Formula, Space group, Method, Result, expt.
rhombohedral Sb2Po2Se, R-3m, rev-vdW-DF2, magnetic moment 0.0 μ_B/atom, -
rhombohedral Ba2SbCl, R-3m, r²SCAN, formation enthalpy -1.9 eV/atom, -
perovskite manganese titanate, -, r²SCAN+U, maximum on-site magnetic moment 4.19 μ_B; saturation magnetic polarisation J_s 0.00 T; energy by which FM order is favored over the best competing order -18 meV per magnetic atom, "MnTiO3 (R-3): ordered moment 4.55 μB (powder, for Mn, 4.2 K, neutron diffraction)"
orthorhombic ZnSi2O5, Cccm, r²SCAN, average volume per atom 14 Å^3/atom, -
tetragonal AlCuGe2As4, I-4, r²SCAN+rVV10, magnetic moment 0.0 μ_B/atom, -
rhombohedral ZnRh3La2, R-3m, isotropic Eliashberg theory in PBEsol, superconducting transition temperature from isotropic Eliashberg theory 1.2 K, -
ZrTi2S6, R-3, HSE, calculated E_g (direct) 1.57 eV, -
rhombohedral PtCs2Cl3F3, R3m, r²SCAN+rVV10, average volume per atom 26 Å^3/atom, -